Simulation summary

HfTi₃O₈ in P2/m, -1.5% biaxial strain parallel to (001), zero out-of-plane strain / DFT (PBE) (remark: doubtful) / electron effective mass: 0.87 m_e
MgCdS2 in P3m1, -0.5% uniaxial strain along [1-100] / DFT (r2SCAN) / volume: 24.0 Å³/atom
Si6C5Ge in Cm, +1% biaxial strain in the (001) plane / DFT (PBE) / longest distance from C to its first shell of neighbours: 2.049 Å / strain normal to the (001) plane: -0.281 %
TiMo₂SnS₈ in C2/m, (001) in-plane biaxial strain of +0.8% / PET-OMat-S (machine-learned potential) / volume: 21.3 Å³/atom
RbKDy₂S₄ in C2/m / DFT (PBE) / shortest distance from K to its first shell of neighbours: 3.260 Å / longest distance from K to its first shell of neighbours: 3.283 Å
Pd₃Au₅ in I4/mmm / DFT (PBE) / density: 16.04 g/cm³ / mean distance to the nearest neighbour: 2.865 Å / lattice constant a: 5.817 Å / lattice constant c: 7.979 Å / mean distance from the Au site to its 12 nearest neighbours: 2.879 Å
Ga₇PAs₆ in R3, lattice parameters set to In₇PAs₆ values / PBE0 (remark: doubtful: the run may have ended in a false, metastable or unconverged electronic or spin state) / theoretical band gap: 0.68 eV
Pd₂FeCo in Pmm2 / RPBE / density of states within about 0.2 eV of the Fermi level: 0.901 states/eV per atom / mean Fermi velocity: 3.036 10⁵ m/s / spin polarisation near the Fermi level: -68.03 % / largest spin moment on one atom: 2.977 μB
Ca₃BaO in Pm3̄m / DFT (PBEsol) (remark: without LO-TO splitting) / highest zone-center phonon: 215 cm-1
Y₂NAs in P3m1 / DFT (PBEsol) / lattice constant a: 4.022 Å / lattice constant c: 6.853 Å / density: 4.613 g/cm³ / mean distance to the nearest neighbour: 2.381 Å
Ti₃Mn in Pm3̄m / DFT (r2SCAN) (remark: doubtful) / magnetic moment: 0.13 μB/atom
MoAl₂B₂ in Imm2 / DFT (PBEsol) / volume: 12.4 Å³/atom
Ru7Co in Amm2 / DFT (PBEsol) / lattice constant a: 2.675 Å / lattice constant b: 8.400 Å / lattice constant c: 9.219 Å / density: 12.29 g/cm³ / mean distance to the nearest neighbour: 2.584 Å / shortest distance from Ru to its first shell of neighbours: 2.575 Å
HfZrGe₂O₈ in I4̄m2 / DFT (PBEsol) / elastic Debye temperature: 543.2 K
Hg₃SeTe₂ in P3m1, uniaxial [0001] strain of -3.6% / r2SCAN+rVV10 (remark: doubtful: so small a gap may close between the k-points) / theoretical band gap: 0.03 eV
TiGe₂O₆ in C2 / hybrid DFT (HSE06) / theoretical band gap: 5.82 eV
W₂SiGeO₈ in Pm / SevenNet-l3i5+D3(BJ) (machine-learned potential) (remark: doubtful: it relaxed to a cell whose proportions differ from the given one's by over 8%) / shear modulus (Hill average): 81.16 GPa / Young's modulus (Hill average): 219.1 GPa
La2SSe2 in P-6m2 / PET-OMat-S+D3(BJ) (machine-learned potential) / shear modulus (Hill average): 11.21 GPa / Young's modulus (Hill average): 31.30 GPa / elastic constant C11: 76.31 GPa / elastic constant C12: 66.51 GPa / elastic constant C13: 11.91 GPa / elastic constant C33: 118.9 GPa
Cu2ZnSnSe4 in I-42m, +0.75% biaxial strain in the (100) plane / PBE+D3 / volume: 23.5 Å³/atom [experiment: unstrained Cu2ZnSnSe4 (I-42m): volume 22.93 Å³/atom (diffraction)]
ZnWO₃ in R3̄c, uniaxial [112̄0] strain of +1.5% / DFT (PBE) / density of states within about 0.2 eV of the Fermi level: 0.406 states/eV per atom
TaTiN₂ in P6̄, lattice parameters set to TaVN₂ values / DFT (PBE) / density of states within about 0.4 eV of the Fermi level: 0.352 states/eV per atom
AgCuO2 in C2/m, -2% biaxial strain in the (001) plane / PET-OMAD-S (machine-learned potential) / volume: 11.7 Å³/atom [experiment: unstrained AgCuO2 (R-3m): volume 12.39 Å³/atom (diffraction)]
zinc-blende GeC in F-43m / PBE+D3(BJ) / theoretical smallest direct gap: 3.366 eV
CoNi₃GeSi₃ in Pm / PW91 (remark: doubtful: it includes the strain energy of another functional's geometry) / formation energy: -0.44 eV/atom